Computed values

crystal; space group; system; method; mean atomic volume [Å3/atom]; measured
trigonal GaBAsSb; P3m1; -; SevenNet-l3i5 (machine-learned potential); 19.8; -
ZrCd2; I4/mmm; -1.5% biaxial strain in the (001) plane; PET-OMAD-S (machine-learned potential); 20.1; -
monoclinic Cu7Ni; C2/m; ε_biax = -1.2% in the (001) plane; EAM (force field); 11.6; -
monoclinic Cu3HfO4; P2/m; at a pressure of 1.5 GPa; PET-OMat-S (machine-learned potential); 12.6; -
AlB5N6; P-62m; -; PET-OMAD-S+D3(BJ) (machine-learned potential); 9.2; -
KRbMn2F6; Fm-3m; -; DFT (PBE); 15.6; -
hexagonal VN (vanadium nitride); P63/mmc; initially P63/mmc; DFT (PBE); 8.7; VN (Fm-3m): volume = 8.82 Å³/atom (293 K, diffraction)
rhombohedral Mg2SeSO2; R3m; -; DFT (PBEsol); 15.0; -
tetragonal Al2ScLaO6; I-42m; at a pressure of 1.5 GPa; MACE-MPA-0 (machine-learned potential); 10.4; -
Ga3P2As; Imm2; +1.2% uniaxial strain along [001]; GFN1-xTB (tight binding); 23.0; -
monoclinic VTi2NbS8; P2/m; -; DFT (PBEsol); 17.7; -
InAlP2; P-4m2; -1% uniaxial strain along [001]; DFT (PBE); 23.6; -
cubic CaV2O6 (calcium metavanadate); Fm-3m; -; DFT (PBE); 11.7; -
tetragonal SnFeBaTe4; I-4; -; DFT (PBE); 38.3; -
CoAu2Cu; C2/m; at 12 GPa; CHGNet 0.3.0 (machine-learned potential); 14.2; -
InN; P-6m2; -; rev-vdW-DF2; 13.6; InN (P63mc): volume = 15.39 Å³/atom (diffraction)
Y2Sc4GaN7; R3m; -; DFT (PBE); 12.2; -
orthorhombic GaB3N2P2; Imm2; -; PET-OMat-S+D3(BJ) (machine-learned potential); 14.0; -
rhombohedral Al2Cu3S6; R3; -; SevenNet-l3i5 (machine-learned potential); 19.7; -
3R-gallium selenide; -; -; rev-vdW-DF2; 24.9; GaSe (P63/mmc): volume = 24.24 Å³/atom (diffraction)
cubic Sn3Y; -; -; DFT (r2SCAN); 25.9; -
orthorhombic ordered Ge0.625Si0.375; Amm2; at a pressure of 5 GPa; SevenNet-l3i5 (machine-learned potential); 21.1; -
rhombohedral CoFe3V5Sb4; R3m; -; DFT (PBE); 15.7; -
SnO2; P6322; -; DFT (PBE); 24.9; SnO2 (P42/mnm): volume = 11.91 Å³/atom (diffraction)